DFT results

| crystal | space group | system | theory | remark | result | observed |
|---|---|---|---|---|---|---|
| ordered Hf0.5Zr0.5N | No. 187 | (11-20) surface, film thickness 6.3 Å | PBE | - | mean nearest-neighbor separation 2.138 Å; vertical distance between the film's topmost and bottommost nuclei 4.742 Å; min. internuclear distance 2.065 Å | - |
| MnCo3 | No. 47 | (110) surface, film thickness 8.1 Å | PBE | doubtful | average DOS within approximately ±0.2 eV of the Fermi level 1.358 states/eV per atom | - |
| zinc-blende ZnS | F-43m | - | PBE+U | - | volume 20.3 Å3/atom | volume = 19.84 Å³/atom (diffraction) |
| ordered WS1.5Se0.5 | No. 156 | neutral W-site vacancy (next to 6 S), 24-atom supercell at +1% equibiaxial strain parallel to (0001), pure elements as reservoirs | PBE+D3(BJ) | - | formation enthalpy 6.31 eV | - |
| ordered Mo3Ga0.5Al0.5 | No. 200 | - | PBE | - | average DOS within approximately ±0.4 eV of the Fermi level 0.437 states/eV per atom | - |
| rhombohedral BFO | - | Sn incorporated on the Fe sublattice, substitution level 1/6 | revPBE | doubtful: the moment doesn't fit the electron count, so bands are partly filled on this k-mesh | total magnetization of the cell 4.426 μ_B; highest spin magnetic moment among all atomic sites 3.786 μ_B | - |
| ordered Cs0.75Rb0.25Cl | No. 229 | - | vdW-DF-cx | - | enthalpy of formation -2.44 eV atom⁻¹ | - |
| La2Ni2In | No. 127 | (101) surface, film thickness 6.9 Å | r2SCAN | - | average DOS within approximately ±0.2 eV of the Fermi level 0.626 states/eV per atom | - |
| Pt4GeSi3 | Pmn21 | neutral Pt vacancy (site 3 of 3), 32-atom cell, from the pure elements | PET-OMat-S (machine-learned potential) | - | formation enthalpy 1.67 eV | - |
| ScAlO3 | R-3 | - | HSEsol | - | calculated maximum gap around the Fermi energy 6.432 eV; calculated energy gap between occupied and unoccupied states 6.432 eV | - |
| ordered Sn0.5Ge0.5O2 | No. 31 | Bi incorporated on the Sn sublattice, substitution level 1/4 | PBEsol | - | calculated maximum gap around the Fermi energy 0.313 eV; calculated energy gap between occupied and unoccupied states 0.000 eV | - |
| Ru4CoNiAl6 | No. 65 | (010) surface, film thickness 12.4 Å | PBEsol | - | average DOS within approximately ±0.2 eV of the Fermi level 0.703 states/eV per atom; highest spin magnetic moment among all atomic sites 0.000 μ_B | - |